DFT results

In2AsBi (space group I-42d) by PET-OMAD-S (machine-learned potential) (remark: without LO-TO splitting) => highest-frequency Γ mode without LO–TO splitting 206 cm-1
MgAl2Se4 (space group P-42m) by r2SCAN (remark: without LO-TO splitting) => highest-frequency Γ mode without LO–TO splitting 418 cm-1
K2NaZnF6 (space group Fm-3m) by HSE06 (remark: without LO-TO splitting) => highest-frequency Γ mode without LO–TO splitting 463 cm-1
BiInO2 (space group P63/mmc) by PBEsol (remark: without LO-TO splitting) => highest-frequency Γ mode without LO–TO splitting 508 cm-1
BaGeP2S8 (space group C2/m) by HSE06 (remark: without LO-TO splitting) => highest-frequency Γ mode without LO–TO splitting 621 cm-1
B4NP2As (space group Pmm2) by GFN1-xTB (tight binding) (remark: without LO-TO splitting) => highest-frequency Γ mode without LO–TO splitting 876 cm-1
NiS2 (space group P-3m1) by rVV10 (remark: without LO-TO splitting) => highest-frequency Γ mode without LO–TO splitting 327 cm-1; vs measured: NiS2 (Pa-3): highest zone-centre phonon 490 cm⁻¹ (Raman)
MoTa5 (space group Cmmm) by PBEsol (remark: without LO-TO splitting) => highest-frequency Γ mode without LO–TO splitting 203 cm-1
ordered Pd4Te0.5S0.5 (space group P-4), -0.8% (001) biaxial strain by CHGNet 0.3.0 (machine-learned potential) (remark: without LO-TO splitting) => highest-frequency Γ mode without LO–TO splitting 244 cm-1
Ga2B2As2PSb (space group P2) by LDA (remark: without LO-TO splitting) => highest-frequency Γ mode without LO–TO splitting 621 cm-1
V2Se5 (space group P21/m) by r²SCAN+D3(BJ) (remark: without LO-TO splitting) => highest-frequency Γ mode without LO–TO splitting 357 cm-1
ZrCaO3 (space group R-3) by r²SCAN+D3(BJ) (remark: without LO-TO splitting) => highest-frequency Γ mode without LO–TO splitting 659 cm-1
RhPt3 (space group Pm-3m), at 2 GPa by HSE06 (remark: without LO-TO splitting) => highest-frequency Γ mode without LO–TO splitting 212 cm-1
Zn2Pt (space group P-3m1) by r2SCAN (remark: without LO-TO splitting) => highest-frequency Γ mode without LO–TO splitting 206 cm-1
ScLi2O2F (space group P-3m1) by PET-OMAD-S (machine-learned potential) (remark: without LO-TO splitting) => highest-frequency Γ mode without LO–TO splitting 599 cm-1
InSe (space group C2/m), +0.75% (100) biaxial strain by rVV10 (remark: doubtful: it relaxed to a cell whose proportions differ from the given one's by over 8%; without LO-TO splitting) => highest-frequency Γ mode without LO–TO splitting 201 cm-1; vs measured: unstrained InSe (gamma (layered), R3m): highest zone-centre phonon 227 cm⁻¹ (Raman)
Xe (space group P63/mmc) by vdW-DF3-opt1 (remark: without LO-TO splitting) => highest-frequency Γ mode without LO–TO splitting 50 cm-1
2H-WSe2, -1% uniaxial strain parallel to [0001] by rev-vdW-DF2 (remark: without LO-TO splitting) => highest-frequency Γ mode without LO–TO splitting 301 cm-1; vs measured: unstrained WSe2 (P63/mmc): highest zone-centre phonon 310 cm⁻¹ (resonant Raman scattering)
SnHf3O8 (space group I-42m), +3.6% biaxial strain in (001), no Poisson relaxation by PBEsol (remark: without LO-TO splitting) => highest-frequency Γ mode without LO–TO splitting 641 cm-1
ReTiSSe3 (space group P3m1) by r²SCAN+rVV10 (remark: without LO-TO splitting) => highest-frequency Γ mode without LO–TO splitting 329 cm-1
Y2Ga2AlN5 (space group R3m) by PET-MAD-S 1.6 (machine-learned potential) (remark: without LO-TO splitting) => highest-frequency Γ mode without LO–TO splitting 769 cm-1
Cu4Mg2Ca (space group I4/mmm) by PBEsol (remark: without LO-TO splitting) => highest-frequency Γ mode without LO–TO splitting 418 cm-1
Cd3MgSSe3 (space group R3m) by PET-OMat-S (machine-learned potential) (remark: without LO-TO splitting) => highest-frequency Γ mode without LO–TO splitting 293 cm-1
CrO2 (space group Fm-3m), cell parameters taken from WO2 by LDA (remark: without LO-TO splitting) => highest-frequency Γ mode without LO–TO splitting 484 cm-1; vs measured: unstrained CrO2 (P42/mnm): highest zone-centre phonon 682 cm⁻¹ (polarized Raman spectroscopy)
half-Heusler ZnNaSb (space group F-43m) by PET-OMat-S (machine-learned potential) (remark: without LO-TO splitting) => highest-frequency Γ mode without LO–TO splitting 176 cm-1
CaMgZn2Al (space group I-4m2), +1.5% biaxial strain in the (001) plane by PET-OMat-S (machine-learned potential) (remark: without LO-TO splitting) => highest-frequency Γ mode without LO–TO splitting 256 cm-1
ordered HgS0.25Se0.75 (space group Cm) by PBEsol (remark: without LO-TO splitting) => highest-frequency Γ mode without LO–TO splitting 239 cm-1
tetragonal YOF (space group P4/nmm), [110], [001] shear strain component = +4.5% by r2SCAN (remark: without LO-TO splitting) => highest-frequency Γ mode without LO–TO splitting 548 cm-1
Cu2AgAsTe4 (space group I-42m) by PBEsol (remark: without LO-TO splitting) => highest-frequency Γ mode without LO–TO splitting 193 cm-1
Pb2CdSeTe2 (space group I-4m2), cell parameters taken from CdHg2SeTe2 by PBEsol (remark: without LO-TO splitting) => highest-frequency Γ mode without LO–TO splitting 201 cm-1
SiC (space group C2/m), -1.2% uniaxial strain parallel to [100] by r2SCAN (remark: without LO-TO splitting) => highest-frequency Γ mode without LO–TO splitting 954 cm-1; vs measured: unstrained SiC (3C (zinc blende), F-43m): highest zone-centre phonon 797.5 cm⁻¹ (292 K, FTIR reflectance)
SrMgAgSn2 (space group I-4m2) by r2SCAN (remark: without LO-TO splitting) => highest-frequency Γ mode without LO–TO splitting 237 cm-1